Simulation summary

Q: What does DFT-HSE06 give for TiMoSi3C5 [P3m1, #156]?
A: The V/N is 11.3 Å3/atom.

Task: estimate the Hartree-Fock result for GaAl2P2As [I-4m2].
Answer: calculated minimum direct energy gap 8.178 eV

Q: What does rev-vdW-DF2 give for WMoIrAl [Pmmm, #47]?
A: The average DOS within approximately ±0.2 eV of the Fermi level is 0.479 states/eV per atom.

Task: estimate the DFT-PBEsol result for Rb2NbSeBr5 [I4mm, #107].
Answer: Voigt–Reuss–Hill shear modulus 6.57 GPa, polycrystalline Young's modulus (Hill) 16.98 GPa, elastic tensor component C11 26.31 GPa, elastic tensor component C12 5.66 GPa, elastic tensor component C13 10.07 GPa and elastic tensor component C33 18.27 GPa

Task: estimate the DFT-r2SCAN result for LuGaAl2Se6 [R3m] (remark: without LO-TO splitting).
Answer: highest phonon wavenumber at q = 0 (without LO–TO splitting) 440 cm⁻¹

Task: estimate the r²SCAN+D3(BJ) result for Hf2TiS5Se [Cm] (+4.5% uniaxial strain along [100], other dimensions held) (remark: without LO-TO splitting).
Answer: highest phonon wavenumber at q = 0 (without LO–TO splitting) 341 cm⁻¹

Q: What does DFT-PBEsol give for Hf2Ti2CN [Pm, #6]?
A: The enthalpy of formation is -1.02 eV/atom.

In the lab, unstrained SiC (cubic, F-43m) shows a smallest direct gap of 6.0 eV (300 K).
Q: What does CAM-B3LYP give for 3C-SiC [F-43m] (+1% biaxial strain in the (111) plane, other dimensions held)?
A: The calculated minimum direct energy gap is 9.048 eV, the strain energy per atom is 3.865 meV atom⁻¹ and the mean in-plane stress (negative in compression) is 6.200 GPa.

Q: What does DFT-r2SCAN give for AgBO2 [C2/m, #12] (remark: without LO-TO splitting)?
A: The highest phonon wavenumber at q = 0 (without LO–TO splitting) is 1236 cm⁻¹.

Task: estimate the PET-OMAD-S (machine-learned potential) result for SrMg2CuGa [I4mm, #107].
Answer: elastic tensor component C44 22.74 GPa, polycrystalline Poisson's ratio ν (Hill average) 0.330, longitudinal sound velocity vl (polycrystalline) 3.956 km s⁻¹, vt (polycrystal) 1.991 km s⁻¹ and Debye temperature from elastic constants 235.0 K

Task: estimate the DFT-PBEsol result for ScCu5 [F-43m].
Answer: V/N 13.0 Å3/atom

Task: estimate the mBEEF result for HfPdCuIn [F-43m, #216].
Answer: average DOS within approximately ±0.2 eV of the Fermi level 0.361 states/eV per atom and average vF 5.421 10⁵ m/s

Q: What does HSE12s give for Ta2NbAsSb2 [Amm2, #38]?
A: The bulk modulus B0 is 158 GPa.

Task: estimate the DFT-PBEsol result for ZrTiC2 [P-3m1, #164] (using the ZrTiN2 cell parameters).
Answer: average DOS within approximately ±0.2 eV of the Fermi level 0.167 states/eV per atom

Task: estimate the DFT-HSE06 result for scheelite-type SrMoO4 [I41/a, #88].
Answer: calculated band gap 5.25 eV

As measured, unstrained SnS2 (P-3m1) has a band gap of 2.29 eV (300 K, piezoreflectance).
Q: What does PBEsol0 give for SnS2 [R-3m, #166] (ε = +4.5% along [1-100], all other strain components zero)?
A: The calculated band gap is 2.59 eV.

Task: estimate the DFT-PBEsol result for Cs2SrSe2O8 [R-3m].
Answer: average high-frequency dielectric constant 2.963, mean long-wavelength refractive index 1.721 and refractive index difference ne − no -0.009

Q: What does DFT-PBEsol give for Ca2LaAgF8 [I4/mmm]?
A: The bulk modulus B0 is 81 GPa.

Task: estimate the PET-OMat-S (machine-learned potential) result for NbNi2Si2 [I4/mmm, #139].
Answer: V/N 13.0 Å3/atom

Task: estimate the DFT-r2SCAN result for Ca2IrSi [Amm2, #38].
Answer: enthalpy of formation -0.64 eV/atom

Task: estimate the OFR2 result for Zn2Pb2SeS3 [Pm, #6].
Answer: calculated minimum direct energy gap 1.979 eV

Q: What does DFT-r2SCAN give for LaCo3Al2 [P6/mmm] (remark: doubtful)?
A: The V/N is 16.2 Å3/atom.

Task: estimate the DFT-HSE06 result for CaMgAu2 [P4/mmm, #123] (applied [100]–[001] shear of +1.2%).
Answer: lowest zone-center optical phonon frequency (negative if imaginary) 58.27 cm⁻¹

Q: What does DFT-r2SCAN give for NaBaSF [P4/nmm, #129]?
A: The enthalpy of formation is -2.64 eV/atom.

In the lab, unstrained PdO (P42/mmc) shows a band gap of 1.0 eV.
Task: estimate the DFT-HSE06 result for palladinite (PdO) (ε = +3% along [001], all other strain components zero).
Answer: calculated band gap 0.82 eV

Q: What does rMS-RPBEl give for Sr4SSe3 [Pmmm, #47]?
A: The direction-averaged hole mass mh (harmonic mean) is 0.521 m₀.

Q: What does DFT-HSE06 give for Sr2ZnCdO2Se2 [Cm]?
A: The electron effective mass is 0.24 m₀.

Task: estimate the MVS result for CeSH [P63/mmc, #194].
Answer: average DOS within approximately ±0.2 eV of the Fermi level 1.567 states/eV per atom, electron spin polarization in an energy window around EF 97.86 % and largest atomic spin magnetic moment 1.041 Bohr magnetons

Q: What does BEEF-vdW give for SrPtWO6 [P312]?
A: The enthalpy of formation is -1.90 eV/atom.

Q: What does rev-vdW-DF2 give for Ta2SiP3 [P-4m2, #115]?
A: The V/N is 15.1 Å3/atom.

Q: What does PET-OMAD-S (machine-learned potential) give for Ti8Mo2NiPt [I4/mmm, #139] (biaxial ε∥ = -0.75%, (100) plane)?
A: The V/N is 15.1 Å3/atom.

Q: What does DFT-PBEsol give for HP3-SiS2 (under biaxial strain of +1.6% in the (001) plane, other dimensions fixed)?
A: The strain energy per atom is 1.444 meV atom⁻¹ and the mean in-plane stress (negative in compression) is 0.754 GPa.